WAlSe4 in Cmmm was studied in DFT-HSE06, where its calculated band gap equals 0.00 eV.

LuScCu2O2Se2 in P4mm was studied in DFT-r2SCAN, where its calculated band gap equals 1.51 eV.

C$_5$H$_3$Cl$_2$HgI$_2$N in C2/c, monoclinic was studied in HSE06+D3(BJ), where its calculated band gap equals 3.27 eV.

YFe$_2$Ge$_2$ in I4/mmm, tetragonal was studied in LDA (VWN), where its calculated band gap equals 0.00 eV. As measured, YFe2Ge2 (I4/mmm) has a band gap of 0 eV (a metal, no gap).

Mg$_3$Nb$_6$O$_{11}$ in P$\bar{3}$m1, trigonal (+1.5% biaxial strain in the (10-10) plane) was studied in DFT-PBEsol (remark: doubtful: the gap is so narrow that the bands may be crossed or inverted), where its calculated band gap equals 0.08 eV.

CaCoF$_5$ in C2/m, monoclinic (-1% biaxial strain in the (001) plane) was studied in DFT-HSE06, where its calculated band gap equals 4.43 eV.

Sc$_2$ZnAl in P4/mmm, tetragonal was studied in DFT-PBEsol, where its calculated band gap equals 0.00 eV.

Within DFT-PBEsol, Cd$_4$S$_2$SeTe in P3m1, trigonal is found to have a calculated band gap of 0.00 eV.

SO$_2$ in Aea2, orthorhombic (+1% uniaxial strain along [010]) was studied in r²SCAN+D3(BJ), where its calculated band gap equals 2.88 eV.

Within r²SCAN+SOC, C$_4$H$_7$BrINTe$_2$ in Cc, monoclinic (+2% uniaxial strain along [001], other dimensions held) (remark: doubtful: a control may not isolate what it is meant to, or may not be quite as described) is found to have a calculated band gap of 2.15 eV.

Within DD-r²SCANH, MgHgZnTe$_3$ in Imm2, orthorhombic (+3.6% shear strain between [010] and [001]) is found to have a calculated band gap of 1.53 eV.

Li$_3$YAs$_2$ in P$\bar{3}$m1, trigonal was studied in DFT-HSE06, where its calculated band gap equals 0.64 eV.

Within GW (G0W0 from r²SCAN), C$_{10}$H$_{10}$Cl$_2$CdN$_6$O$_2$ in P$\bar{1}$, triclinic is found to have a calculated band gap of 5.27 eV.

Within DFT-HSE06, Zr3Ru3Si2Ge in P-62m (P-62m order with 42% unlike pairs) is found to have a calculated band gap of 0.00 eV.

Within DFT-HSE06, HfIrSb in P4/nmm is found to have a calculated band gap of 0.00 eV.

2H-Si was studied in LC-ωPBE, where its calculated band gap equals 5.26 eV. In experiments on it, the optical gap is 1.2 eV (4H, single crystal).

C$_6$H$_{11}$NSe$_5$ in P1, triclinic was studied in TPSSh, where its calculated band gap equals 2.28 eV.

Within rVV10, TlCrO$_2$Cl$_2$ in Pmm2, orthorhombic (spins alternating (010) planes) is found to have a calculated band gap of 0.40 eV.

Within DFT (LDA), C2H5N7O4 in P21/c (at 1.5 GPa) is found to have a calculated band gap of 2.22 eV.

fcc Ar was studied in rVV10, where its calculated band gap equals 8.32 eV. In the lab, it shows a band gap of 14.19 eV (fcc).

Within DFT (LDA), SnPt2STe4Se in Cm (+3% shear strain between [001] and [010]) is found to have a calculated band gap of 0.00 eV.

FeSn$_2$ in Fddd, orthorhombic (no spin) was studied in DFT-HSE06, where its calculated band gap equals 0.00 eV.

Within CAM-B3LYP, C$_5$H$_4$N$_2$O$_3$S$_2$ in P$\bar{1}$, triclinic (-3.6% biaxial strain in the (001) plane, other dimensions held) is found to have a calculated band gap of 5.88 eV.

trigonal InCuRbF₆ in P3̄1m was studied in DFT-HSE06 (remark: doubtful: the run may have ended in a false, metastable or unconverged electronic or spin state), where its calculated band gap equals 0.00 eV.